Within LDA, the (100) surface of tetragonal ScCo₄Sb₂ in P4₂/mnm, #136 (10.9 Å thick film) is found to have a magnetization M of 0.7 μB per atom.

Within r²SCAN, the (100) surface of tetragonal CaMnAsH in P4/nmm, #129 (3.8 Å thick film) is found to have a magnetization M of 1.0 μB per atom.

Within HSE03, the (100) surface of tetragonal FeRh₂Sn in I4/mmm, #139 (6.1 Å thick film) is found to have a magnetization M of 1.0 μB per atom.

Within HISS, blossite (Cu₂V₂O₇) (remark: not the ground state) is found to have a magnetization M of 0.2 μB per atom.

Within HSE06, the (010) surface of monoclinic La₂ScTiO₆ in P2₁/c, #14 (8.5 Å thick film) is found to have a magnetization M of 0.1 μB per atom.

Within PBEsol, cubic VIrCoAl in F4̄3m, #216 is found to have a magnetization M of 0.5 μB per atom.

Within r²SCAN, the (0001) surface of hexagonal RhNi₃ in P6₃/mmc, #194 (6.1 Å thick film) is found to have a magnetization M of 0.9 μB per atom.

Within LDA (VWN), cubic CeSb in Fm3̄m, #225 is found to have a magnetization M of 0.4 μB per atom. Measurements on CeSb (Fm-3m) find a saturation moment per atom of 1 μB (field-aligned paramagnetic phase above the 1/3 plateau, single crystal, SQUID magnetometry).

Within HSEsol, a (100)-oriented film of Rh₂Ge (thickness ~11 Å, Co replacing the outermost Rh atoms) is found to have a magnetization M of 0.3 μB per atom.

orthorhombic BaMo₂F₈ in Immm, #71 was studied in WC (remark: not the ground state), where its magnetization M equals 0.5 μB per atom.

Within PBEsol, hexagonal CoNi in P6̄m2, #187 is found to have a magnetization M of 1.1 μB per atom. In the lab, CoNi (alloy, Fm-3m) shows a saturation moment per atom of 1.235 μB (magnetic induction).

A (110)-oriented film of Ti₄CuZn (thickness ~10 Å, Ni replacing the outermost Cu atoms) was studied in PBEsol, where its magnetization M equals 0.2 μB per atom.

Within BEEF-vdW, the (001) surface of tetragonal Mo₂VO₆ in P4₂/mnm, #136 (16.6 Å thick film) (remark: doubtful: the cell's symmetry or starting geometry may have kept it from a lower structure) is found to have a magnetization M of 0.2 μB per atom.

Within r2SCAN+rVV10, the (100) surface of orthorhombic CoSi in Pnma, #62 (5.3 Å thick film) is found to have a magnetization M of 0.6 μB per atom.

Within HSE06, the (010) surface of orthorhombic MnCoGe (7.4 Å thick film) is found to have a magnetization M of 1.8 μB per atom.

Within PBEsol, the (110) surface of orthorhombic Mg₂FeGa₃ in Cmcm, #63 (9.0 Å thick film) is found to have a magnetization M of 0.2 μB per atom.

The (100) surface of rutile VO₂ (6.8 Å thick film) was studied in PBEsol, where its magnetization M equals 0.3 μB per atom.

Within MS0, half-Heusler DyPtSb is found to have a magnetization M of 1.6 μB per atom.

Within PBEsol, the (101̄0) surface of hexagonal Sc₂Co₃Al in P6₃/mmc, #194 (13.0 Å thick film) (remark: doubtful: the cells may be in different spin or electronic states, so their differences needn't come from the stated change) is found to have a magnetization M of 0.1 μB per atom.

The (010) surface of CoPdNi3 in Cm (7.6 Å film) was studied in HISS, where its magnetization M equals 1.0 μB per atom.

Within optB88-vdW, Zn2VO4 in C2/m is found to have a magnetization M of 0.1 μB per atom.

Within LDA, PuB12 in Fm-3m is found to have a magnetization M of 0.3 μB per atom.

Within PBEsol, ErOs2Si2 in I4/mmm is found to have a magnetization M of 0.5 μB per atom.

The (110) surface of monoclinic Co₃In₂O₈ in C2/m, #12 (9.9 Å thick film) was studied in HISS, where its magnetization M equals 0.2 μB per atom.

Within PBEsol, the (101) surface of tetragonal Co₃PdNi₂ in P4/mmm, #123 (9.8 Å thick film) is found to have a magnetization M of 1.2 μB per atom.

trigonal Fe₂Co in P3̄m1, #164 was studied in PBEsol, where its magnetization M equals 2.3 μB per atom.

The (010) surface of monoclinic MnCu₂Zn₆ in C2/m, #12 (5.7 Å thick film) was studied in PBEsol (remark: not the ground state), where its magnetization M equals 0.4 μB per atom.

Within N12, beta-YF3-type GdF₃ is found to have a magnetization M of 1.8 μB per atom. In the lab, GdF3 (Pnma) shows a saturation moment per atom of 1.75 μB (powder, 2 K, VSM magnetometry).

orthorhombic RuCo₃Ni₃Zn in Fmm2, #42 was studied in PBEsol (remark: doubtful), where its magnetization M equals 0.5 μB per atom.

Within r2SCAN+rVV10, the (001) surface of γ-LiFeO₂ (6.1 Å thick film) is found to have a magnetization M of 1.2 μB per atom.

The (100) surface of tetragonal SrMnSi in P4/nmm, #129 (3.9 Å thick film) was studied in PBEsol+SOC, where its magnetization M equals 0.9 μB per atom.

The (010) surface of VGaO3 in Cmcm (6.0 Å film) was studied in PBEsol (remark: not the ground state), where its magnetization M equals 0.4 μB per atom.